Calculated properties

When Ga4PAs3 (P-43m) is calculated with HSE06, the calculated smallest valence-to-conduction band gap at the same k-point is 1.711 eV. In experiments on Ga4PAs3 (alloy, F-43m), the band gap is 1.72 eV (film, photoluminescence).
We ran PET-MAD-S 1.6 (machine-learned potential) on Ga₂AlN₃ (I-4m2, no. 119) (-0.5% (001) biaxial strain) and found that its elastic strain energy is 0.484 meV atom⁻¹ and its average in-plane stress (tensile positive) is -1.415 GPa.
We ran PBEsol on CaCuSe₂ (P4/mmm, no. 123) and found that its calculated density is 4.887 g/cc, its average nearest-neighbor distance is 2.567 Å, its length of lattice vector a is 4.792 Å, its c-axis length is 3.870 Å and its avg. NN distance at the Se site (2 neighbors) is 2.396 Å.
We ran PBEsol on Zr₄C₃N (Pm-3m, no. 221) and found that its polycrystalline longitudinal elastic wave velocity vl is 8.433 km s⁻¹, its transverse wave speed cT in a polycrystalline solid is 5.157 km s⁻¹ and its Debye temperature from elastic wave velocities is 730.2 K.
We ran r2SCAN on PtCu₃ (P-6m2, no. 187) and found that its electronic density of states near the Fermi level (within about 0.2 eV) is 0.336 states/eV per atom, its mean magnitude of the group velocity on the Fermi surface is 8.751 10⁵ m/s, its orientationally averaged unscreened plasma frequency is 7.503 eV, its basal-plane Drude plasma energy ħω_p is 8.039 eV, its c-axis Drude plasma frequency is 6.296 eV and its direction-averaged ρλ is 7.942 10⁻¹⁶ Ω m².
When rock-salt calcium selenide is calculated with GW (G0W0 from PBE), the calculated smallest valence-to-conduction band gap at the same k-point is 4.643 eV. Experimentally, it has a smallest direct gap of 4.9 eV (NaCl type, single crystal, 2 K, direct gap at X point).
We ran PBEsol on KYS2 (R-3m) (-0.75% biaxial strain in the (0001) plane) and found that its calculated smallest valence-to-conduction band gap at the same k-point is 2.812 eV.
When wurtzite BeO (P63mc) is calculated with PBEsol, the length of lattice vector a is 2.695 Å, the c-axis length is 4.376 Å, the calculated density is 3.018 g/cc, the average nearest-neighbor distance is 1.645 Å, the minimum first-shell distance around O is 1.645 Å and the longest O–neighbour distance in the first coordination sphere is 1.653 Å. In experiments on it, a = 2.698, c = 4.376 Å (wurtzite) and the density is 3.01 g/cm³ (α).